Task: estimate the PBEsol result for a Zn dopant on a Ni site (ZnNi) in half-Heusler UNiSn (1 in 8).
Answer: lattice constant a 6.327 Å, mean distance from the doped site to its 8 nearest neighbours 2.803 Å and change in volume per atom 1.498 %

Q: What does r2SCAN give for Ti<sub>3</sub>TaAl<sub>2</sub>C<sub>2</sub> (titanium tantalum aluminum carbide) (P3m1, #156)?
A: The lattice constant a is 3.053 Å and the lattice constant c is 13.80 Å.

Q: What does r2SCAN give for LuBi<sub>2</sub>O<sub>4</sub>I (P4/mmm, #123)?
A: The lattice constant a is 3.887 Å and the lattice constant c is 9.658 Å.
As measured, it has a = 3.872, c = 9.546 Å (diffraction).

Q: What does r2SCAN give for Bi substituting for Te in Pb4Se3Te (Cmmm) (1 in 4)?
A: The lattice constant a is 8.864 Å, the lattice constant b is 12.56 Å, the lattice constant c is 4.411 Å, the mean distance from the doped site to its 6 nearest neighbours is 3.170 Å and the change in volume per atom is -0.306 %.

Q: What does r2SCAN give for a Si dopant on a P site (SiP) in RbGaP (rubidium gallium phosphide) (C2/m, #12) (1 in 12)?
A: The lattice constant a is 10.64 Å, the lattice constant b is 4.016 Å, the lattice constant c is 8.415 Å, the mean distance from the doped site to its 3 nearest neighbours is 2.476 Å and the change in volume per atom is 1.303 %.

Task: estimate the r2SCAN result for TaV<sub>3</sub>Mo<sub>4</sub> intermetallic (Pmmm, #47).
Answer: lattice constant a 3.107 Å, lattice constant b 4.409 Å and lattice constant c 8.713 Å

Task: estimate the HSE06 result for CuAlCl<sub>4</sub> (copper aluminum chloride) (I-4, #82).
Answer: lattice constant a 5.788 Å and lattice constant c 9.981 Å

Q: What does r2SCAN give for RbCl2 (I4/mmm)?
A: The lattice constant a is 4.525 Å and the lattice constant c is 20.68 Å.

Q: What does r2SCAN give for a Cu dopant on a Ti site (CuTi) in α-PbO2-type TiO<sub>2</sub> (25% Cu)?
A: The lattice constant a is 4.515 Å, the lattice constant b is 5.455 Å, the lattice constant c is 4.885 Å, the mean distance from the doped site to its 6 nearest neighbours is 1.938 Å and the change in volume per atom is -1.903 %.

Q: What does r2SCAN give for a Ba dopant on a Sr site (BaSr) in SrPdZnGa intermetallic (R3m, #160) (1 in 8)?
A: The lattice constant a is 4.387 Å, the lattice constant c is 16.56 Å, the mean distance from the doped site to its 11 nearest neighbours is 3.464 Å and the change in volume per atom is 1.046 %.

Q: What does r2SCAN give for an Au dopant on an Ag site (AuAg) (11-fold site) in La<sub>2</sub>Ag<sub>3</sub>Cu<sub>2</sub> intermetallic (C2/m, #12) (1 in 12)?
A: The lattice constant a is 10.21 Å, the lattice constant b is 4.251 Å, the lattice constant c is 6.972 Å, the mean distance from the doped site to its 11 nearest neighbours is 3.096 Å and the change in volume per atom is -0.089 %.

Q: What does r²SCAN+D3(BJ) give for a N dopant on an O site (NO) in OsOCl<sub>2</sub> (Immm, #71) (1 in 9)?
A: The lattice constant a is 3.593 Å, the lattice constant b is 3.687 Å, the lattice constant c is 11.12 Å, the mean distance from the doped site to its 2 nearest neighbours is 1.780 Å and the change in volume per atom is 0.065 %.

Q: What does PBEsol give for Nb<sub>2</sub>GaC MAX phase?
A: The lattice constant a is 3.118 Å and the lattice constant c is 13.47 Å.
In the lab, Nb2GaC (P63/mmc) shows a = 3.131 Å (Cr2AlC type).

Task: estimate the r2SCAN result for BaMnPtO<sub>6</sub> (barium manganese platinum oxide) (P312, #149).
Answer: lattice constant a 5.120 Å and lattice constant c 5.712 Å

Task: estimate the PBEsol result for ScMnGe (scandium manganese germanide) (P4/nmm, #129).
Answer: lattice constant a 3.786 Å, lattice constant c 6.719 Å, density 5.948 g/cm³, mean distance to the nearest neighbour 2.567 Å and shortest distance between two atoms 2.475 Å

Task: estimate the HSE06 result for a Br dopant on a S site (BrS) in AlPSSe<sub>3</sub> (P1, #1) (1 in 8).
Answer: lattice constant a 5.909 Å, lattice constant b 5.924 Å, lattice constant c 6.191 Å, mean distance from the doped site to its 2 nearest neighbours 2.634 Å and change in volume per atom 1.756 %